Calculated properties

Q: What does PBEsol give for NiCuTe [F-43m] (at 15 GPa)?
A: The lowest optical phonon frequency at Γ (imaginary shown as negative) is 164.4 1/cm.

Q: What does LDA give for cubic BaSrLuAsO₆ [F4̄3m, no. 216]?
A: The calculated band-gap energy is 3.5 eV.

Q: What does HLE16 give for hexagonal NaAlAsH [P6₃mc, no. 186]?
A: The CBM effective mass is 0.19 m_0.

Task: estimate the LDA result for orthorhombic AlNb₂Mo₃ [Cmmm, no. 65].
Answer: N(E) within ~0.2 eV of EF 0.811 states/eV per atom

Task: estimate the LDA result for Al3AsSb2 [P3m1].
Answer: CBM effective mass 0.09 m_0

Q: What does HSE06 give for trigonal HgSbAs [P3m1, no. 156]?
A: The lowest optical phonon frequency at Γ (imaginary shown as negative) is 41.54 1/cm.

Q: What does PBEsol+SOC give for cubic Fe₂NiPb [F4̄3m, no. 216]?
A: The N(E) within ~0.2 eV of EF is 0.679 states/eV per atom, the max. atomic spin moment ms is 2.790 μB and the maximum absolute m_orb over all atomic sites is 0.070 μB.

Q: What does LDA give for tetragonal ZrPd₂Zn [I4/mmm, no. 139]?
A: The formation energy is -0.7 eV per atom.

Q: What does M06-SX give for orthorhombic InGa₃PSb₂As [Pmm2, no. 25] (-2% [001] uniaxial strain)?
A: The calculated band-gap energy is 0.6 eV.

Task: estimate the HSE06 result for BaAlIn2Ge [Imm2].
Answer: bulk modulus 46 GPa

Task: estimate the PBEsol result for Ir3ZnGa2 [P4/mmm] (remark: without LO-TO splitting).
Answer: maximum zone-center phonon frequency (no LO-TO splitting) 254 1/cm

Task: estimate the r2SCAN result for orthorhombic ordered Sn₀.₅Ge₀.₅O₂ [Cmmm, no. 65].
Answer: formation energy -1.8 eV per atom

Q: What does PET-OMat-S (machine-learned potential) give for trigonal GaAl₂P₃ [P3m1, no. 156] (at a pressure of 4 GPa)?
A: The cell volume per atom is 20 A^3/atom.

Q: What does PBEsol+SOC give for VFeCoSi [F-43m]?
A: The magnetic moment is 0.5 μB/atom.
When VFeCoSi (alloy, Fm-3m) is measured, the saturation moment per atom is 0.525 μB (film, 10 K, saturation magnetisation).

Task: estimate the BEEF-vdW result for tetragonal CdSiN₂ [I4̄2d, no. 122] (at a pressure of 10 GPa).
Answer: cell volume per atom 12 A^3/atom

Task: estimate the LDA result for monoclinic LiSe₈ [C2/m, no. 12].
Answer: cell volume per atom 24 A^3/atom

Q: What does DSH give for rhombohedral CuAlS₂ [R3̄m, no. 166]?
A: The calculated band-gap energy is 3.0 eV.
In experiments on CuAlS2 (chalcopyrite, I-42d), the band gap is 3.49 eV (direct).

Task: estimate the optB88-vdW result for TaPd6In [P4/mmm] (remark: doubtful: it includes the strain energy of another functional's geometry).
Answer: formation energy -0.5 eV per atom

Q: What does GLLB-SC give for tetragonal SrBaZnN₂ [I4mm, no. 107] (remark: doubtful)?
A: The CBM effective mass is 0.44 m_0.

Q: What does PBEsol give for orthorhombic TiIrPtCo [Pmmm, no. 47]?
A: The lowest optical phonon frequency at Γ (imaginary shown as negative) is 120.0 1/cm.

Q: What does LDA give for tetragonal Ba₃PtO₄ [I4/mmm, no. 139]?
A: The cell volume per atom is 17 A^3/atom.

Q: What does HSE06 give for tetragonal Sn₃Ge₂C [I4̄m2, no. 119] (+2% [001] uniaxial strain)?
A: The cell volume per atom is 24 A^3/atom.

Q: What does PBEsol give for orthorhombic Ca₂MgPAs [Cmc2₁, no. 36] (+2.4% equibiaxial strain in (010), other strain components zero)?
A: The total energy per atom referenced to zero strain is 9.939 meV atom⁻¹ and the mean in-plane normal stress in the tension-positive convention is 2.636 GPa.

Task: estimate the SevenNet-l3i5 (machine-learned potential) result for double perovskite La₂FeCoO₆ [R3̄, no. 148].
Answer: lowest optical phonon frequency at Γ (imaginary shown as negative) 45.90 1/cm

Task: estimate the PBEsol result for cubic YRhSe [F4̄3m, no. 216].
Answer: formation energy -1.1 eV per atom

Task: estimate the MACE-MPA-0+D3(BJ) (machine-learned potential) result for Sc2Se2Te [Immm] (at 2 GPa).
Answer: cell volume per atom 24 A^3/atom

Task: estimate the LDA result for hexagonal Pt₂B [P6₃/mmc, no. 194].
Answer: cell volume per atom 12 A^3/atom

Task: estimate the PBEsol result for MgCdHg3O5 [P1].
Answer: bulk modulus 81 GPa

Task: estimate the PET-OMat-S (machine-learned potential) result for tetragonal CaAuNiGe₂ [I4̄m2, no. 119].
Answer: bulk modulus 78 GPa

Task: estimate the TM result for tetragonal ordered Sn₀.₂₅Ge₀.₁₂₅Si₀.₆₂₅ [P4̄2m, no. 111].
Answer: direction-averaged hole mass mh (harmonic mean) 0.169 m_0

Task: estimate the r2SCAN+D3(BJ)+SOC result for orthorhombic ZrMoN₂ [Amm2, no. 38].
Answer: N(E) within ~0.2 eV of EF 0.253 states/eV per atom

Task: estimate the PET-MAD-S 1.6 (machine-learned potential) result for tetragonal AgCuTl₂Te₄ [I4̄, no. 82].
Answer: bulk modulus 43 GPa